First-principles data

We ran r2SCAN+rVV10 on RuP$_{4}$ (space group P2$_{1}$/c) and found that its mean atomic volume is 15.6 Å3/atom. In the lab, RuP4 (P-1) shows a volume of 15.44 Å³/atom (diffraction). We ran PBE on RuNaCs$_{2}$O$_{4}$ (space group P$\bar{1}$) and found that its maximum on-site magnetic moment is 0.44 Bohr magnetons, its magnetization is 0.07 T and its energy gain of the FM state over the most stable alternative spin configuration is 2 meV per magnetic atom. We ran HSE06 on Mn$_{2}$CdCs$_{2}$S$_{4}$ (space group P4$_{2}$/nnm) and found that its computed E$_{gap}$ is 3.51 eV. We ran r2SCAN on VRuP (space group P-62m) and found that its maximum on-site magnetic moment is 1.67 Bohr magnetons, its magnetization is 0.00 T, its abs(P(E$_{F}$)) is 0.0 % and its energy gain of the FM state over the most stable alternative spin configuration is -32 meV per magnetic atom. When Fe$_{2}$Sr$_{3}$O$_{5}$Br$_{2}$ (space group I4/mmm) is calculated with PBE, the maximum on-site magnetic moment is 3.29 Bohr magnetons, the magnetization is 0.00 T and the energy gain of the FM state over the most stable alternative spin configuration is -294 meV per magnetic atom. Experiment gives it an ordered moment of 4.07 μB (for Fe, 2 K, neutron powder diffraction). When PdCs$_{2}$I$_{2}$Cl$_{4}$ (space group I4/mmm) is calculated with HSE06, the computed lowest direct bandgap is 2.20 eV, the ρ is 4.05 g cm⁻³ and the energy above the lowest-energy combination of other phases is 20 meV atom⁻¹. When Al$_{2}$LiNa$_{4}$P (space group P$\bar{6}$m2) is calculated with LAK, the ρ is 1.76 g cm⁻³ and the D(E$_{F}$) is 0.074 per eV per atom. We ran r2SCAN on Pt$_{4}$Yb$_{3}$ (space group R$\bar{3}$) and found that its magnetic moment per atom is 0.22 μ_B/atom.